DFT results

compound	symmetry	system	theory	remark	result	lab value
Hf8N5	P-4m2, tetragonal	neutral oxygen at an interstitial site, simulation box of 26 atoms	r2SCAN+rVV10	-	density of states within about 0.4 eV of the Fermi level 0.417 states/eV per atom	-
titanium monosilicide	-	(010)-cut slab, ca. 8 Å thick	PBEsol	-	density of states within about 0.2 eV of the Fermi level 0.853 states/eV per atom	-
ordered Sc0.5Al0.5N	-	(11-20)-cut slab, slab thickness ca. 9 Å, Miller indices {110} in the underlying cubic lattice, In substitution at the outermost Al positions	PW91	-	electron affinity 3.12 eV	-
Pd5PtGe3	Amm2, orthorhombic	(010) slab, 11.5 Å slab	PBEsol	-	density of states within about 0.2 eV of the Fermi level 0.297 states/eV per atom	-
villiaumite (sodium fluoride)	-	(001) slab, 11.7 Å slab	PBE	-	electron affinity 1.15 eV	-
ordered PtGe0.5Si0.5	Pmn21, orthorhombic	(100) slab, 7.3 Å slab	PBEsol	-	surface energy 1.54 J/m2	-
ordered Ta1.5Nb0.5O5	Amm2, orthorhombic	-	HSE06	-	calculated widest gap near the Fermi level 4.077 eV; calculated gap between filled and empty levels 4.077 eV	-
hexagonal diamond silicon	-	(10-10) slab, film thickness: 16.6 Å, termination: H	HSEsol	-	ionization potential 4.88 eV	-
WSSe	Cm	-	PBE+D3(BJ)	-	volume 18.7 Å³/atom	-
TaTi3Si4	Pmmm, orthorhombic	niobium substitutional on tantalum, 1 in every 4 substituted	vdW-DF-C09	-	density of states within about 0.4 eV of the Fermi level 0.604 states/eV per atom	-
ZrTiSi4	F222	(110) surface, 6.4 Å film	PBE	doubtful: it includes the strain energy of another functional's geometry	surface energy 2.02 J/m2	-
rock-salt indium nitride	-	-	revPBE+D3(BJ)	-	volume 12.7 Å³/atom	InN (P63mc): volume 15.39 Å³/atom (diffraction)